Within LDA, the neutral Ge vacancy (V(Ge)) (site 1 of 3) in monoclinic lead tetragermanate (PbGe4O9) [C2] (supercell of 28 atoms) is found to have a computed widest DOS gap near the Fermi level EF of 2.074 eV and a computed gap between the highest occupied and lowest unoccupied levels of 0.000 eV.
Ge substituting for P (site 2 of 2) in LiTiP2O7 [P21] (1 in 8) was studied in B3LYP, where its computed widest DOS gap near the Fermi level EF equals 2.671 eV, its computed gap between the highest occupied and lowest unoccupied levels equals 0.636 eV, its net spin magnetisation per cell equals 3 μ_B and its largest on-site spin moment equals 0.764 μ_B.
Within GW (G0W0 from r2SCAN), orthorhombic ordered GaP0.125As0.875 [Cmm2] (remark: doubtful: the step to a band edge, which was taken from another method's bands, may not hold here) is found to have a computed widest DOS gap near the Fermi level EF of 1.448 eV and a computed gap between the highest occupied and lowest unoccupied levels of 1.448 eV.
In the lab, undoped Sr2SnO4 (Cmce) shows an optical gap of 4.6 eV (roughly, at an unstated temperature, by optical absorption). A Mg atom occupying a Sr lattice site (Mg(Sr)) in tetragonal distrontium stannate (Sr2SnO4) [P4_2/ncm] (1 of 8 replaced) was studied in HSE, where its computed widest DOS gap near the Fermi level EF equals 4.322 eV and its computed gap between the highest occupied and lowest unoccupied levels equals 4.322 eV.